According to PBE+D3, ordered Ge0.5Si0.5C in P-4m2 (-1.5% equibiaxial strain in (001)) has a hole conductivity effective mass (directional harmonic mean) of 0.425 m0.
According to PET-MAD-S 1.6 (machine-learned potential), Al2 B1 N6 Sc3 in Amm2 has a formation energy from the elements of -1.32 eV atom⁻¹.
At the DFT-PBEsol level, Co1 Mg1 O4 Pb2 in P4/mmm shows a net magnetic moment μ of 0.07 Bohr magnetons per atom.
At the PET-MAD-S 1.6 (machine-learned potential) level, Sb2CS in R3m shows a mean atomic volume of 20.5 Å³ per atom.
According to DFT-r2SCAN, Li3CoNi4O8 in C2/m has a net magnetic moment μ of 0.38 Bohr magnetons per atom.
When HfSiO4 (I41/amd) is measured, the volume is 10.73 Å³/atom (diffraction). According to RPBE+U, HfSiO4 in Cmmm has a mean atomic volume of 10.6 Å³ per atom.
At the DFT-PBEsol level, ordered Zn0.5Hg0.5S0.5Te0.5 in P4/mmm shows a DOS near EF (about ±0.2 eV) of 0.324 states/eV per atom, an average electron speed at the Fermi level of 8.289 10⁵ m/s, a shear modulus (VRH average) of 28.39 GPa, a Young's modulus E in the Hill approximation of 75.22 GPa, a second-order elastic constant C11 of 102.5 GPa and a second-order elastic constant C12 of 57.49 GPa.
In the lab, SnO2 (P42/mnm) shows a band gap of 3.5 eV (n-type electrode). At the GW (G₀W₀@PBE) level, rutile SnO2 in P42/mnm (+2% equibiaxial strain in (001)) shows a calculated band gap Eg of 1.61 eV.
According to DFT-PBE, NbMoN2 in P-3m1 has a wavenumber of the lowest-lying optical phonon at the Brillouin zone centre (negative if imaginary) of 187.9 1/cm.
According to DFT-PBE, InGaAlSb3 in P3m1 (+4.5% shear strain between [1-100] and [0001]) has an average nearest-neighbor distance of 2.718 Å, a shortest Ga–neighbor distance in the first coordination shell of 2.704 Å and a maximum first-shell Ga–neighbour separation r_max of 2.742 Å.
According to MACE-MPA-0 (machine-learned potential), ordered Ta0.5Nb0.5P in Pmm2 (remark: without LO-TO splitting) has an ω_max(Γ) of 252 1/cm.
According to DFT (LDA), Ba1 H1 I1 in P4/nmm ([100]–[001] shear strain: +3.38%) has a static relative permittivity of 9.4.